Compound & Space group & Case & experiment & Method & Result \\
\hline
NRe$_3$W & P6$_3$mc & - & - & r2SCAN & bulk modulus B$_0$ 393 GPa \\
FeScSi & Pnma & spin-unpolarized & - & r2SCAN & bulk modulus B$_0$ 148 GPa \\
MnPTi & P$\bar{6}$2m & - & - & PBE & magnetic moment per atom 0.07 μB per atom \\
C$_3$Li$_4$Nb$_2$Sc$_2$ & P$\bar{3}$m1 & - & - & r2SCAN & site magnetic moment (max.) 0.11 μ_B; saturation magnetization 0.04 T; unsigned degree of spin polarisation at E$_F$ 1 %; energy gain of the FM state over the most stable alternative spin configuration 18.2 meV per magnetic atom \\
AgKO & I4/mmm & - & AgKO (tetragonal, I-4): density = 4.01 g/cm³ (directly measured density) & r2SCAN & crystallographic density D$_x$ 4.11 g cm⁻³; energy relative to the most stable decomposition products -58 meV per atom; cohesive energy of the solid 3.07 eV atom⁻¹ \\
CsNi$_3$S$_4$ & P6/mmm & - & - & r²SCAN+rVV10 & crystallographic density D$_x$ 4.03 g cm⁻³; energy relative to the most stable decomposition products 36 meV per atom; cohesive energy of the solid 4.17 eV atom⁻¹; density of states at the Fermi energy 0.79 per eV per atom \\
Cl$_7$K$_8$Ni$_2$Se$_2$ & I4/mmm & - & - & r2SCAN & E$_f$ -1.78 eV atom⁻¹ \\
BIr$_2$Li & P6$_3$/mmc & - & - & r2SCAN & calculated band-gap energy 0.00 eV \\
AgPbF6 & P-1 & - & - & PBE & crystallographic density D$_x$ 5.01 g cm⁻³; energy relative to the most stable decomposition products -5 meV per atom; cohesive energy of the solid 3.14 eV atom⁻¹ \\
Hg3OCl & I213 & - & Hg3OCl (C2/c): volume = 22.50 Å³/atom (diffraction) & r²SCAN+rVV10 & V/N 22.5 Å³/atom \\
C$_4$Lu$_3$Ni & Immm & - & - & r2SCAN & crystallographic density D$_x$ 10.58 g cm⁻³; energy relative to the most stable decomposition products 86 meV per atom; cohesive energy of the solid 6.43 eV atom⁻¹; density of states at the Fermi energy 0.23 per eV per atom \\
lithium platinate (Li$_2$PtO$_3$) & C2/m & - & - & PBE & V/N 9.6 Å³/atom \\
KORb & Pnma & - & - & r2SCAN & crystallographic density D$_x$ 3.66 g cm⁻³; energy relative to the most stable decomposition products 7 meV per atom; cohesive energy of the solid 2.59 eV atom⁻¹ \\
HN$_4$NaP$_2$ & P1 & - & - & HSE06 & calculated E$_g$ (direct) 6.50 eV; crystallographic density D$_x$ 2.80 g cm⁻³ \\
Li2CoAlO4 & R-3m & - & - & r2SCAN & magnetic moment per atom 0.00 μB per atom \\
ClTeY & P4/nmm & - & - & HSE06 & calculated E$_g$ (direct) 1.20 eV \\